First-principles data

Compound	Symmetry	System	Functional	Remark	Result	lab value
In5GaTeSe5	-	atomically thin sheet	SCAN	doubtful	ionization potential 5.83 eV	-
monoclinic ordered GeSe0.5Te0.5	Cm	(0 1 0) face, 4.0 Å film	r2SCAN	-	ionization potential 5.09 eV	-
tetragonal ordered Mg0.5Zn0.5O	I41/amd	(0 0 1) face, 10.6 Å film	PBE	-	ionization potential 4.46 eV	-
FeB-type hafnium monosilicide	Pnma	(1 0 0) face, 13.8 Å film	r2SCAN	doubtful: it includes the strain energy of another functional's geometry	surface energy σ 2.58 J m⁻²	-
ZrSi2	Cmcm	(001) surface, 3.7 Å film	SevenNet-0 (machine-learned potential)	-	surface energy σ 1.77 J m⁻²	-
tetragonal ordered RuGe0.5Si0.5	P4/mmm	Ga at the Ge position, 1 in 8	PBEsol	-	electronic DOS in a window of about ±0.4 eV centered on the Fermi energy 0.195 states/eV per atom	-
orthorhombic MnVO4	Pmn21	-	WC	doubtful: it includes the strain energy of another functional's geometry	heat of formation -2.14 eV per atom	-
GeSb2Se2Te2	R3m	-	LDA	doubtful: the gap is so narrow that the bands may be inverted	electron effective mass 0.12 m_0	-
orthorhombic SrZrAl2Ge2	Imm2	(0 1 0) face, 4.2 Å film	PBE	-	WF 3.44 eV	-
cubic CsTiF3	Pm-3m	neutral Cs vacancy defect, 40-atom cell	vdW-DF-cx	doubtful	electronic DOS in a window of about ±0.4 eV centered on the Fermi energy 0.585 states/eV per atom; degree of spin polarisation around EF 99.99 %	-
trigonal ordered Hg0.5Zn0.5Se	P3m1	(11-20) face, 4.1 Å film	revPBE	-	electron affinity χ 3.36 eV	-
rhombohedral WSTe	R3m	atomically thin sheet, 2 layers	r2SCAN	doubtful	ionization potential 5.88 eV	-
ZnTe	P6422	(10-10) surface, 6.2 Å film	PBE	doubtful: it includes the strain energy of another functional's geometry	surface energy σ 0.32 J m⁻²	ZnTe (F-43m): surface energy = 0.56 J/m² ((110) face, fracture energy, fracture experiments)
Si3Ge3N8	R-3m	-	LDA	doubtful: it includes the strain energy of another functional's geometry	ΔE_mix vs. Fd-3m Si3N4 and Fd-3m Ge3N4 -30.05 meV atom⁻¹	-
monoclinic CoCu4	C2/m	(1 0 0) face, 7.3 Å film	EAM (force field)	-	surface energy σ 1.80 J m⁻²	-
orthorhombic InGa2P3	Imm2	(0 1 0) face, 11.8 Å film	optB88-vdW	-	ionization potential 5.29 eV	-
rhombohedral Al2CS	R3m	P at the C position, under -3.6% of biaxial strain in the (0001) plane (on the ordered crystal's own axes), 1 in 7	PBEsol	-	calculated largest eigenvalue gap in the neighborhood of the Fermi level 0.473 eV; calculated energy gap between occupied and unoccupied states 0.000 eV	-
hexagonal Pd2Ge	-	-	r2SCAN	-	calculated density 10.48 g/cc; average nearest-neighbor distance 2.534 Å; unit cell dimension a 6.690 Å; unit-cell edge length c 3.501 Å; mean nearest-neighbour (NN) distance of palladium for a coordination number of 10 2.763 Å	density = 10.69 g/cm³ (Fe2P type, X-ray density), a = 6.712, c = 3.408 Å (Fe2P type)
LaYRh6B2	P4/mmm	Ir substituting for Rh (site 3 of 3), 16.7% Ir	r²SCAN+rVV10	doubtful	electronic DOS in a window of about ±0.4 eV centered on the Fermi energy 0.509 states/eV per atom	-
orthorhombic lead difluoride	P212121	(0 0 1) face, 12.1 Å film	HSEsol	-	calculated energy band gap 5.42 eV	bulk PbF2 (cubic, Fm-3m): band gap = 5.0 eV
tetragonal LiBi	P4/mmm	(1 1 0) face, 7.1 Å film	r²SCAN+D3(BJ)	doubtful	WF 4.40 eV	-
c-boron monophosphide	-	(1 1 0) face, 9.6 Å film	PBEsol+D3(BJ)	-	ionization potential 5.57 eV	-
MnFePdSi	F-43m	Pt substituting for Pd, 12.5% Pt	WC	-	electronic DOS in a window of about ±0.4 eV centered on the Fermi energy 0.451 states/eV per atom; degree of spin polarisation around EF 45.94 %; total spin moment ms of the cell 39.74 μB; largest local spin magnetic moment μ_spin 3.292 μB	-
mohite (dicopper tin trisulfide)	-	-	PBEsol	-	unit cell dimension a 6.594 Å; unit-cell edge length b 11.41 Å; unit-cell edge length c 6.618 Å; calculated density 4.843 g/cc; average nearest-neighbor distance 2.294 Å; β (conventional cell) 109.7 °	a = 6.66, b = 11.54, c = 6.66 Å (powder, XRD, on the paper's own axes), density = 4.708 g/cm³ (monoclinic, X-ray density)